DFT results

According to LDA, MoReS2Te2 (Pm) (2 GPa) (remark: doubtful: the average over energy may be far from the value at the Fermi level itself, and can even change the other way) has a density of electronic states g(E) within roughly 0.4 eV on either side of the Fermi level of 0.231 states/eV per atom.

At the PBEsol level, BaPd2PGe (P4mm) shows an elastic tensor component C33 of 127.9 GPa and an elastic tensor component C44 of 52.11 GPa.

According to PBE, Pb5SSe4 (Immm) (+1.2% axial strain in the [001] direction) has a V/N of 30 A^3/atom.

According to PBE, sphalerite-type cadmium(II) telluride has a V/N of 36 A^3/atom. As measured, it has a volume of 34.01 Å³/atom (diffraction).

According to revPBE+D3(BJ), SnSi4C5 (R3m) (+2.25% shear strain between [1-100] and [0001]) has a calculated direct band gap of 2.620 eV.

At the PBEsol level, La2YAlO6 (C2/m) (in the La2ScAlO6 lattice) shows a hole effective mass (harmonic mean over directions) of 1.348 m0.

According to PBE+D3(BJ), bismuth oxyselenide (I4/mmm) (uniaxial ε_[001] = +4.5%, ε_⊥ = 0) has a lowest zone-center optical phonon frequency (negative if imaginary) of 27.52 cm^-1.

At the PET-MAD-S 1.6 (machine-learned potential) level, CuAgCl2 (P4/mmm) shows an elastic tensor component C44 of 3.56 GPa, a ν_H of 0.451, a polycrystalline longitudinal sound velocity of 3.388 km/s, a transverse sound velocity v_t of the polycrystalline aggregate of 1.014 km/s and a Θ_D (elastic) of 128.7 K.

According to PBE, a sheet of Sb2Te3 (+1% biaxial strain in its plane) (remark: without LO-TO splitting) has an ω_max(Γ) of 165 cm^-1.

According to PBE, Mg3ZnO4 (Pm-3m) ((001) in-plane biaxial strain of +0.8%) has a static dielectric constant ε_0 of 15.

At the rVV10 level, Bi8Se3S (P3m1) shows a density of electronic states g(E) within roughly 0.4 eV on either side of the Fermi level of 0.491 states/eV per atom.

According to PBE, Mg3Se2S (Imm2) has an enthalpy of formation of -1.3 eV per atom.

At the WC level, BaCaTi2O6 (P4/mmm) (remark: doubtful) shows a hole effective mass (harmonic mean over directions) of 1.149 m0.

According to MACE-MPA-0 (machine-learned potential), rhombohedral perovskite BiAlO3 has a V/N of 12 A^3/atom.

According to PET-OMat-S (machine-learned potential), purple plague (gold dialuminide) (-0.8% axial strain in the [001] direction) (remark: without LO-TO splitting) has an ω_max(Γ) of 239 cm^-1.

At the LDA level, Al2Co (P4/mmm) shows a transverse sound velocity v_t of the polycrystalline aggregate of 4.396 km/s and a Θ_D (elastic) of 600.4 K.

According to PBEsol, Au2In2SeS3 (C2) has a bulk modulus K of 33 GPa.

According to PBEsol, W3MoS4Se4 (P3m1) ((0001) in-plane biaxial strain of -3%) has an electron effective mass of 0.41 m0.

According to SCAN, IrNi2Cu (I4/mmm) has a net magnetization of 0.4 μ_B/atom.

According to r2SCAN, ErCoAgB2 (I-4m2) has a density of electronic states g(E) within roughly 0.2 eV on either side of the Fermi level of 1.437 states/eV per atom, a degree of spin polarisation around E_F of -65.05 % and a maximum local spin moment of 2.748 μ_B.

At the PET-MAD-S 1.6 (machine-learned potential) level, TaSi3CGe3 (Cm) shows a V/N of 19 A^3/atom.

According to PBE, Na2Pb6BiSbO12 (R-3) has a hole effective mass (harmonic mean over directions) of 1.151 m0.

At the MACE-MPA-0 (machine-learned potential) level, cubic chromium(III) nitride (remark: not the ground state) shows a Voigt–Reuss–Hill shear modulus of 37.51 GPa, an E_VRH of 103.6 GPa, an elastic tensor component C11 of 319.9 GPa, an elastic tensor component C12 of 58.05 GPa, an elastic tensor component C44 of 10.38 GPa and a ν_H of 0.381. Experiment gives it a Young's modulus of 400 GPa (298 K). Experiment gives CrN (Fm-3m) a C11 of 540 GPa (film, X-ray diffraction strain analysis of a polycrystalline coating) and a Poisson's ratio of 0.22 (film).

At the PBEsol level, filled skutterudite LaRu4P12 (+0.5% axial strain in the [001] direction) shows a V/N of 15 A^3/atom.